crystal & space group & method & remark & net magnetization [μB/atom] & expt. \\
\hline
SrCaCr2O4 & P4/mmm & r2SCAN+rVV10 & - & 0.00 & - \\
LaBiO2I2 & P4mm, #99 & r2SCAN+rVV10 & - & 0.00 & - \\
Ti2C & R-3m & r2SCAN meta-GGA & - & 0.00 & - \\
Li5Sn & Cmcm & r2SCAN meta-GGA & - & 0.00 & - \\
V6SiP & Pm-3, #200 & GGA-PBE & - & 0.00 & - \\
RbScO2 & P63/mmc, #194 & GGA-PBE & - & 0.00 & - \\
Ba2Ni3O5 & I-4m2, #119 & r2SCAN meta-GGA & - & 0.00 & - \\
W2Cr7Os3C8 & P-6m2, #187 & r2SCAN meta-GGA & - & 0.00 & - \\
NaLiGeO3 & Cc & GGA-PBE & - & 0.00 & - \\
K2LiCoCl6 & C2/m, #12 & r2SCAN+rVV10 & - & 0.00 & - \\
chalcopyrite silver indium sulfide & - & GGA-PBE & - & 0.00 & - \\
LiIr & P63/mmc, #194 & r2SCAN meta-GGA & - & 0.00 & - \\
TlPbBi2 & P-6m2, #187 & r2SCAN meta-GGA & - & 0.00 & - \\
iron(II) oxide & P2, #3 & r2SCAN+U & - & 0.00 & - \\
Mn(HCO3)2 & Pbca & r2SCAN+U+rVV10 & - & 0.00 & - \\
CrRe2Ir2 & P63/mmc & r2SCAN meta-GGA & - & 0.00 & - \\
UAsS & I4/mmm, #139 & r2SCAN meta-GGA & the magnetic order is undecided & 0.86 & UAsS (P4/nmm): saturation moment per atom = 0.39 μB (4.2 K, spontaneous moment from easy-axis magnetisation) \\
NbBeGe & Pnma, #62 & r2SCAN meta-GGA & - & 0.00 & - \\
LuBiSeS2 & R3m & optB86b-vdW & - & 0.00 & - \\
Mn2CuAl & Fm-3m, #225 & r2SCAN meta-GGA & - & 0.00 & - \\
KZr2Ge2Te2 & I4/mmm & r2SCAN meta-GGA & - & 0.00 & - \\
BaCuP7 & P21, #4 & r2SCAN meta-GGA & - & 0.00 & - \\
ScZrN2 & I41/amd, #141 & r2SCAN meta-GGA & - & 0.00 & - \\
Mn2Pt3In2 & Cmm2, #35 & r2SCAN meta-GGA & - & 0.00 & - \\